DFT results

Crystal; Space group; System; experiment; Theory; Remark; Maximum zone-center phonon frequency (no LO-TO splitting) [1/cm]
C8H8N2O2; C2/c; pressure: 3 GPa; -; HSE06+D3(BJ); without LO-TO splitting; 3266
CaAgGa3; I-4m2; -; -; DFT (PBEsol); without LO-TO splitting; 238
Sc2SSe2; R3m; -; -; vdW-DF2; without LO-TO splitting; 303
HgCdSTe; P3m1; (11-20)-plane biaxial strain: +0.5%; -; Stillinger-Weber (force field); without LO-TO splitting; 347
PbZnMg; P63/mmc; -; -; PET-OMat-S (machine-learned potential); without LO-TO splitting; 237
Ba2SbBr; R-3m; -; -; SevenNet-l3i5 (machine-learned potential); without LO-TO splitting; 97
IrScSi3; I4mm; -; -; PET-OMat-S (machine-learned potential); without LO-TO splitting; 448
Co2FeMnSi2; Pmc21; -; -; MACE-MPA-0 (machine-learned potential); without LO-TO splitting; 383
ZnCrTa2; P4/mmm; -; -; HSE06 hybrid DFT; without LO-TO splitting; 263
V2U; Fd-3m; under uniaxial strain of +4.5% in the [001] direction; -; DFT (PBEsol); without LO-TO splitting; 336
InFe6Ge; P4/mmm; -; -; MACE-MPA-0 (machine-learned potential); without LO-TO splitting; 236
InNi2; Pnma; -; -; PET-OMat-S (machine-learned potential); without LO-TO splitting; 234
Cu4FeS5; I-4; -; -; MACE-MPA-0 (machine-learned potential); without LO-TO splitting; 346
WV2C2; Cmc21; -; -; SevenNet-l3i5 (machine-learned potential); without LO-TO splitting; 601
Li2CdSiSe2Te2; Fmm2; -; -; DFT (PBEsol); without LO-TO splitting; 404
V3CoP4; Pm; -; -; PET-OMat-S (machine-learned potential); without LO-TO splitting; 430
KYNiCl6; P312; -; -; DFT (PBEsol); without LO-TO splitting; 270
MgCdZn4S6; P3m1; -; -; PET-OMAD-S (machine-learned potential); without LO-TO splitting; 404
Zn3N2; I4/mmm; -; -; MACE-MPA-0 (machine-learned potential); without LO-TO splitting; 626
Ga2MgS2Se2; P1; -; -; LC-ωPBE; without LO-TO splitting; 382
Si2H2Cl4; P21/c; -; -; rVV10; without LO-TO splitting; 2212
C10H10Cl2HgN6O2; P-1; pressure: 4.5 GPa; -; r2SCAN+D3(BJ); without LO-TO splitting; 3523
LuGeNO2; Imma; -; -; SevenNet-l3i5+D3(BJ) (machine-learned potential); without LO-TO splitting; 771
rock salt NaCl; Fm-3m; -; NaCl (Fm-3m): highest zone-centre phonon = 164 cm⁻¹ (film, far-infrared transmission); DFT-LDA; without LO-TO splitting; 193
carbon dioxide; P42/mnm; pressure: 4 GPa; CO2 (alpha-CO2 (cubic), Pa-3): highest zone-centre phonon = 2344 cm⁻¹ (film, 65 K, infrared transmission spectroscopy); PBEsol+D3(BJ)-ATM; without LO-TO splitting; 2348
Ag2Rb5KBr4; C2/m; -; -; DFT (PBEsol); without LO-TO splitting; 102
CuBSi4N4; P-43m; -; -; DFT (PBEsol); without LO-TO splitting; 1269
In6P3AsSb2; P3m1; -; -; PET-OMat-S (machine-learned potential); without LO-TO splitting; 295
IrV3N; Pm-3m; -; -; DFT (PBEsol); without LO-TO splitting; 741
Ru4K2As3P; Amm2; -; -; SevenNet-l3i5 (machine-learned potential); without LO-TO splitting; 321
CHN5Te3; Cc; -; -; r2SCAN+D3(BJ); without LO-TO splitting; 1986
V5W4Nb; P4/mmm; -; -; DFT (PBEsol); without LO-TO splitting; 321